Simulation summary

| Compound | Space group | System | lab value | Theory | Result |
|---|---|---|---|---|---|
| BaSnI4 | P2/c | - | - | HSE06 | calculated band gap 3.17 eV |
| Sc5AsSe5 | C2/m | (101) surface | - | r2SCAN+rVV10 | specific surface energy 0.72 J m⁻² |
| orthorhombic Cu3Mg2O5 | No. 65 | - | - | r2SCAN+U with independent particles and r2SCAN+U's gap | IPA optical dielectric constant 6.76; linear absorption coefficient at a wavelength of 589 nm 35.25 per μm; theoretical maximum solar cell efficiency for a film 30 nm thick 13.9 % |
| tetragonal Cu2MgSnS4 | No. 82 | - | Cu2MgSnS4 (I-4): band gap = 1.55 eV (film, optical absorption) | HSE06 | calculated band gap 1.54 eV |